Calculated properties

We ran DFT (r2SCAN) on CuZr2 (space group C2/m) (at 5 GPa) and found that its DOS within ~0.2 eV of EF is 0.906 states/eV per atom.

We ran DFT (r2SCAN) on A15 Mo3Sn (space group Pm-3n) and found that its ΔHf is 0.1 eV/atom.

When HfTiPd2W2 (space group Imm2) is calculated with DFT (r2SCAN) (remark: without LO-TO splitting), the highest-frequency Γ mode without LO–TO splitting is 292 1/cm.

When monoclinic LuAlTa2O8 (space group P2/m) is calculated with DFT (PBEsol), the average volume per atom is 11 A^3/atom.

We ran SevenNet-0 (machine-learned potential) on rhombohedral In3Al2P3Sb2 (space group R3m) (+1.5% [11-20]/[0001] shear strain) and found that its lowest q = 0 optical phonon frequency ν_opt (minus sign if imaginary) is 25.44 1/cm.

We ran TASK on SrPt5 (space group P6/mmm) (-1.2% biaxial strain in the (10-10) plane) and found that its DOS within ~0.2 eV of EF is 0.518 states/eV per atom.

Experimentally, Nb3Si (Pm-3m) has a volume of 18.79 Å³/atom (diffraction). When A15 Nb3Si is calculated with PET-MAD-S 1.6 (machine-learned potential), the average volume per atom is 17 A^3/atom.

When orthorhombic ScRuNiZn (space group Pmmm) is calculated with rSCAN, the ΔHf is -0.4 eV/atom.

Measurements on unstrained Si (Fd-3m) find a highest zone-centre phonon of 520 cm⁻¹ (Raman scattering). We ran DFT (r2SCAN) on monoclinic Si (space group C2/m) (under uniaxial strain of -1% in the [100] direction) (remark: without LO-TO splitting) and found that its highest-frequency Γ mode without LO–TO splitting is 545 1/cm.

We ran HISS on trigonal MgCdZnO3 (space group P-3m1) and found that its computed VBM–CBM gap is 3.8 eV.

We ran SevenNet-l3i5 (machine-learned potential) on orthorhombic Nb8Al (space group Fmmm) and found that its lowest q = 0 optical phonon frequency ν_opt (minus sign if imaginary) is 70.00 1/cm.

We ran DFT (r2SCAN) on Na2HgBr2Cl2 (space group Cmmm) and found that its ΔHf is -1.5 eV/atom.

When tetragonal ScPd5S (space group P4/mmm) is calculated with DFT (PBEsol), the elastic tensor component C44 is 56.26 GPa, the Hill-averaged Poisson ratio is 0.349, the aggregate compressional wave velocity VP is 5.050 km/s, the speed of sound (shear waves, polycrystal) is 2.434 km/s and the θD from the mean sound velocity is 328.6 K.

In the lab, unstrained Ca3N2 (α, anti-bixbyite, Ia-3) shows a band gap of 1.55 eV. When Ca3N2 (space group P-3m1) (+1.2% biaxial strain in the (10-10) plane) is calculated with evGW@r2SCAN, the computed VBM–CBM gap is 3.0 eV.

We ran PET-MAD-S 1.6 (machine-learned potential) on orthorhombic BaSbAs (space group Amm2) (under an applied pressure of 3 GPa) and found that its average volume per atom is 30 A^3/atom.

When monoclinic Sn7Ge6Pb3 (space group Pm) is calculated with HISS, the DOS within ~0.4 eV of EF is 0.040 states/eV per atom.